{"formula": "InAlPSb (11-20) surface", "sg": "R3m", "case": "10.5-Å-thick slab", "xc": "HSEsol+SOC", "electron affinity [eV]": 4.08}
{"formula": "GaBAs2", "sg": "Fmm2", "case": "neutral Ga antisite on the B site (site 1 of 2), 32-atom host supercell", "xc": "DSH", "calculated widest gap near the Fermi level [eV]": 1.257, "calculated gap between filled and empty levels [eV]": 1.257}
{"formula": "HfFeRhIn", "sg": "F-43m", "case": "neutral Hf antisite on the Fe site, 32-atom host supercell", "xc": "r2SCAN", "remark": "doubtful", "mean outward shift of the defect site's first shell of neighbours [Å]": 0.107, "largest shift of a host atom [Å]": 0.115}
{"formula": "Pb2Ti4O9F2", "sg": "C2/m", "case": "neutral Pb self-interstitial, 34-atom host supercell", "observed": "undoped Pb2Ti4O9F2 (C2/m): optical gap = 3.0 eV (at an unstated temperature, by diffuse reflectance spectroscopy)", "xc": "r2SCAN", "calculated widest gap near the Fermi level [eV]": 2.331, "calculated gap between filled and empty levels [eV]": 0.000}